Simulation summary

| compound | symmetry | case | method | V/N [Å³ per atom] | lab value |
|---|---|---|---|---|---|
| rhombohedral ordered Ga₀.₅Al₀.₅P | R3m, rhombohedral | - | DFT-PBEsol | 20.3 | - |
| orthorhombic ordered SrZr₀.₅Ti₀.₅O₃ | Amm2, orthorhombic | - | DFT-PBE | 13.4 | - |
| monoclinic MgZnGeSe₄ | C2/m, monoclinic | - | SevenNet-0 (machine-learned potential) | 24.9 | - |
| orthorhombic PbSnSSe | Amm2, orthorhombic | at 4 GPa | PET-OMat-S (machine-learned potential) | 24.9 | - |
| cubic Na₃SI | Pm-3m, cubic | Pm-3m starting model | DFT-PBE | 30.3 | - |
| tetragonal Mn₆ZnAlC₂ | P4/mmm, tetragonal | - | DFT-PBEsol | 10.8 | - |
| trigonal ordered In₀.₅Al₀.₅P₀.₅As₀.₅ | P3m1, trigonal | - | DFT-PBEsol | 24.1 | - |
| tetragonal IrPtNiAl₃ | P4mm, tetragonal | - | DFT-PBE | 13.5 | - |
| monoclinic Bi₄AsTe₄I | C2/m, monoclinic | +2% biaxial strain parallel to (100) | PET-OMat-S+D3(BJ) (machine-learned potential) | 33.4 | - |
| rhombohedral ordered Hf₀.₅Zr₀.₂₅Ti₀.₂₅O₂ | R3m, rhombohedral | - | PET-OMat-S (machine-learned potential) | 10.6 | - |
| cubic copper peroxide | Fd-3m, cubic | - | PET-OMat-S (machine-learned potential) | 11.5 | CuO2 (Fmmm): volume 18.93 Å³/atom (diffraction) |
| trigonal HgSiN₂ | P3m1, trigonal | +2.4% biaxial strain parallel to (11-20) | MACE-MPA-0 (machine-learned potential) | 12.8 | - |
| rocksalt titanium carbide | Fm-3m, cubic | - | PET-OMat-S (machine-learned potential) | 10.2 | volume 10.13 Å³/atom (diffraction) |
| rhombohedral SrAl₂ZrO₆ | R32, rhombohedral | - | DFT-PBEsol | 10.2 | - |
| monoclinic ordered Ta₀.₄Nb₀.₆N | C2/m, monoclinic | at 8 GPa | DFT-PBEsol | 10.3 | - |
| monoclinic IrCoSi₂ | P2₁, monoclinic | +0.5% biaxial strain parallel to (001) | DFT-PBEsol | 12.0 | - |